Computed values

r²SCAN+rVV10 run on rhombohedral Na3Y3PaSe8 (R-3m, #166) finished: largest sphere-integrated spin magnetic moment = 0.96 μB
r²SCAN+rVV10 run on Ba2CrS3 (Pnma) finished: largest sphere-integrated spin magnetic moment = 3.25 μB, mean spin-splitting energy over the uppermost 1 eV of the occupied bands = 0.002 eV, mean spin splitting ⟨ΔEs⟩ of the empty bands (lowest 1 eV) = 0.005 eV, max. current spin polarization P_max = 8 %, energy of the most stable non-altermagnetic spin configuration with respect to the most stable altermagnetic one = 1.4 meV per magnetic atom
r2SCAN meta-GGA run on monoclinic CaCoN3 (C2/m, #12) finished: largest sphere-integrated spin magnetic moment = 1.19 μB
r²SCAN+rVV10 run on monoclinic CrPSeS3 (C2/m, #12) finished: largest sphere-integrated spin magnetic moment = 2.77 μB
r2SCAN meta-GGA run on monoclinic CoS2 (C2/m, #12) finished: largest sphere-integrated spin magnetic moment = 0.59 μB [expt.: CoS2 (Pa-3): ordered moment = 0.85 μB (for Co, neutron diffraction)]
r2SCAN meta-GGA run on hexagonal HfMnP (P-62m, #189) finished: largest sphere-integrated spin magnetic moment = 2.60 μB
r²SCAN+rVV10 run on monoclinic La3GaP (C2/m, #12) finished: largest sphere-integrated spin magnetic moment = 0.20 μB
r²SCAN+rVV10 run on orthorhombic YMnInTe3 (Cmcm, #63) finished: largest sphere-integrated spin magnetic moment = 4.22 μB
r²SCAN+U run on monoclinic Mn3O4(OH)2 (C2/m, #12) finished: largest sphere-integrated spin magnetic moment = 3.30 μB
r2SCAN meta-GGA run on hexagonal Hf2Mn3Ga (P63/mmc, #194) finished: largest sphere-integrated spin magnetic moment = 3.31 μB, energy of the most stable non-altermagnetic spin configuration with respect to the most stable altermagnetic one = -98 meV per magnetic atom
r2SCAN meta-GGA run on monoclinic HfCrSb4 (Cm, #8) finished: largest sphere-integrated spin magnetic moment = 3.37 μB
r2SCAN meta-GGA run on hexagonal Ni5Te (P-62m, #189) finished: largest sphere-integrated spin magnetic moment = 0.42 μB